Simulation summary

r²SCAN run on rhombohedral LAO finished: Hill-averaged shear modulus G_H = 86.17 GPa, E_VRH = 226.4 GPa, c13 = 95.46 GPa, c33 = 430.3 GPa, c44 = 110.5 GPa; vs experimental value: C13 93 GPa (Brillouin scattering and ultrasound), C33 411 GPa (Brillouin scattering and ultrasound), C44 121 GPa (Brillouin scattering and ultrasound)
PET-OMAD-S (machine-learned potential) run on Ge1 Pd1 Zr1 (space group No. 62) finished: Hill-averaged shear modulus G_H = 77.43 GPa, E_VRH = 197.9 GPa, VRH Poisson's ratio = 0.278, longitudinal sound speed in the polycrystalline material = 5.305 km s⁻¹, aggregate shear-wave velocity V_S = 2.942 km s⁻¹, elastic-constant Debye temperature T_D = 381.5 K